Calculated properties

ordered Hf$_{0.25}$Ti$_{0.75}$N (Pmm2, no. 25) | PBEsol+DMFT | largest long-lived d-shell local moment in the paramagnetic state 0.111 μ_B | largest instantaneous d-shell magnetic moment 1.460 μ_B | m*/m$_{band}$ 1.147
SrCa2O3 (P-3m1) | DFT-PBEsol | volume per atom 15 A^3/atom
Ta2Nb2CN (P3m1), -2% biaxial strain in the (0001) plane | DFT-PBEsol (remark: without LO-TO splitting) | highest Γ-point phonon frequency 674 1/cm
Hf$_3$VC$_4$ (Pm$\bar{3}$m, no. 221) | DFT-r2SCAN | mean density of states in a window of roughly ±0.2 eV centred on E$_F$ 0.298 states/eV per atom
pilsenite (Bi$_4$Te$_3$) (R$\bar{3}$m, no. 166) | PET-OMAD-S (machine-learned potential) | volume per atom 34 A^3/atom [experiment: volume 34.22 Å³/atom (diffraction)]
BiTaO4 (Cmc21) | DFT-PBEsol | enthalpy of formation -2.3 eV per atom
BaSrBeAs$_2$ (Cmc2$_1$, no. 36) | DFT-HSE06 | theoretical direct band gap 0.947 eV
AuIn$_2$ (Fm$\bar{3}$m, no. 225), (110)-plane biaxial strain: +1%, cell clamped out of plane | DFT-PBEsol (remark: without LO-TO splitting) | highest Γ-point phonon frequency 115 1/cm